formula  symmetry  system  method  remark  result  observed
monoclinic C₇H₄Cl₂O  No. 4  biaxially strained by +3% in the (001) plane, cell otherwise fixed  HSE06+D3  -  calculated band gap 3.89 eV  -
CH4N2Se  P21212  at 1 GPa  HSE06+D3  -  lattice constant c 5.638 Å; density 2.331 g/cm³; mean distance to the nearest neighbour 1.158 Å; shortest distance from H to its first shell of neighbours 1.014 Å; longest distance from H to its first shell of neighbours 1.017 Å  -
tetragonal Co₄Ga  No. 87  -2.4% equibiaxial strain in (001)  DFT (PBEsol)  -  strain normal to the (001) plane 3.079 %  -
L10 FePt  No. 123  -  DFT (PBEsol)  -  density of states within about 0.2 eV of the Fermi level 0.642 states/eV per atom; mean Fermi velocity 5.045 10⁵ m/s; spin polarisation near the Fermi level -35.64 %; shear modulus (Hill average) 109.2 GPa; Young's modulus (Hill average) 283.3 GPa; elastic constant C11 437.7 GPa  -
TiW2TaC4  P2/m  -  HSE06 hybrid DFT  -  density of states within about 0.2 eV of the Fermi level 0.263 states/eV per atom  -
rhombohedral Hg₂CrAl₃O₈  No. 166  -  PET-OMat-S (machine-learned potential)  -  shear modulus (Hill average) 50.37 GPa; Young's modulus (Hill average) 136.4 GPa; elastic constant C11 223.1 GPa; elastic constant C12 99.41 GPa; elastic constant C13 121.3 GPa; elastic constant C33 291.7 GPa  -
L12 Fe₃Ga  No. 221  -  MACE-MPA-0 (machine-learned potential)  -  volume 12.3 Å³/atom  volume = 12.45 Å³/atom (diffraction)
triclinic C₄H₅N₃O₂  No. 1  P = 4.5 GPa  rVV10  -  lowest optical phonon at the zone centre (negative if imaginary) 120.8 cm⁻¹  -
monoclinic NaGaCl₃Br  No. 8  -  GW (G₀W₀@HSE06)  -  calculated band gap 7.29 eV  -
rhombohedral Ba₂PtCu  No. 160  -0.75% equibiaxial strain in (0001)  HSE06 hybrid DFT  -  density of states within about 0.2 eV of the Fermi level 0.749 states/eV per atom; mean Fermi velocity 3.859 10⁵ m/s; energy relative to the unstrained cell 1.073 meV/atom; mean in-plane stress, positive in tension -0.574 GPa  -
IrYF6  R-3  -  DFT (PBEsol)  -  elastic constant C33 35.08 GPa; elastic constant C44 24.62 GPa; longitudinal speed of sound in a polycrystal 2.266 km/s; transverse speed of sound in a polycrystal 1.688 km/s; elastic Debye temperature 212.2 K  -
monoclinic HfAl₂F₈  No. 12  -  r2SCAN meta-GGA  doubtful  mean electron mass 8.73 m_e  -
ScZn3AlO6  R3m  at 4.5 GPa  SCAN  -  mean electron mass 0.36 m_e  -
tetragonal Ag₂ZnSiO₄  No. 82  -  DFT-LDA  -  hole mass (harmonic mean over directions) 2.251 m_e  -
tetragonal CdGeAs₂  No. 122  at the lattice parameters of CdGeP₂  r2SCAN meta-GGA  -  shear modulus (Hill average) 29.56 GPa; Young's modulus (Hill average) 80.98 GPa; elastic constant C11 134.7 GPa; elastic constant C12 90.60 GPa; elastic constant C13 91.89 GPa  unstrained CdGeAs2 (I-42d): shear modulus = 29.5 GPa, Young's modulus = 74 GPa, C11 = 98 GPa (single crystal), C13 = 59.6 GPa (single crystal); unstrained CdGeAs2 (chalcopyrite, I-42d): C12 = 59.6 GPa (single crystal, 290 K, ultrasonic wave velocity)
A15 Mo₃Ge  -  P = 1.5 GPa  r2SCAN meta-GGA  -  lattice constant a 4.931 Å; density 9.986 g/cm³; mean distance to the nearest neighbour 2.538 Å; shortest distance from Ge to its first shell of neighbours 2.756 Å; longest distance from Ge to its first shell of neighbours 2.756 Å; change in volume -0.584 %  Mo3Ge (cubic, Pm-3n) at ambient pressure: a = 4.93 Å, density = 9.7 g/cm³